Computed values

formula & symmetry & case & expt. & theory & K_0 [GPa] \\
\hline
tetragonal YBa2NbO6 & P4/mmm, tetragonal & - & - & DFT (PBEsol) & 139 \\
rhombohedral AgNiAl3 & R3m, rhombohedral & - & - & EAM (force field) & 97 \\
Sn2SSe3 & P3m1 & - & - & PBE+D3(BJ) & 34 \\
tetragonal ScInN2 & P4/mmm, tetragonal & - & - & PET-MAD-S 1.6 (machine-learned potential) & 195 \\
orthorhombic Cs2AgInBr3Cl3 & Cmmm, orthorhombic & - & - & DFT (PBEsol) & 25 \\
monoclinic Ga4PAs2Sb & Cm, monoclinic & - & - & PET-MAD-S 1.6+D3(BJ) (machine-learned potential) & 65 \\
gray tin (Sn) & - & - & bulk modulus 42.5 GPa (semiconducting form) & GFN1-xTB (tight binding) & 59 \\
rhombohedral V4NbN5 & R-3m, rhombohedral & - & - & GFN1-xTB (tight binding) & 188 \\
hexagonal NaF & P63/mmc, hexagonal & - & NaF (Fm-3m): bulk modulus 46.5 GPa (ultrasonic) & DFT-LDA & 48 \\
Nb2GaC MAX phase & - & - & - & DFT (PBEsol) & 194 \\
Hf2WC3 & I4/mmm & - & - & DFT (PBEsol) & 291 \\
trigonal Ti2PbCN2 & P3m1, trigonal & - & - & MACE-MPA-0 (machine-learned potential) & 118 \\
monoclinic AlB2N2P & Cm, monoclinic & - & - & PBE+D3(BJ) & 81 \\
InSe & Fm-3m & on the lattice of InTe & unstrained InSe (3-layer polytype, R3m): bulk modulus 35 GPa (ultrasonic measurement) & MACE-MPA-0 (machine-learned potential) & 25 \\
Mg2HfGeO6 & R3 & - & - & DFT (PBE) & 155 \\
NiPt2 & Fm-3m & - & - & DFT (PBE) & 181 \\
Heusler MnCo2Ga & Fm-3m & - & - & r2SCAN meta-GGA & 187 \\
trigonal Al4Se3S & P3m1, trigonal & - & - & PET-MAD-S 1.6+D3(BJ) (machine-learned potential) & 33 \\
tetragonal SnSi4Ge5 & I-4m2, tetragonal & - & - & PET-MAD-S 1.6 (machine-learned potential) & 72 \\
orthorhombic CuCoAl & Pmmm, orthorhombic & - & - & DFT (PBEsol) & 137 \\
Hf2ZrNbN4 & Cmmm & - & - & DFT (PBEsol) & 291 \\
Cs2NaYCl6 & Fm-3m & on the lattice of Cs2NaLaCl6 & - & DFT (PBEsol) & 13 \\
InAlAsBi & Pmm2 & - & - & DFT (PBE) & 44 \\
Cu2O & Pn-3m & - & bulk modulus 114.4 GPa (cubic cuprite-type) & DFT-LDA & 140 \\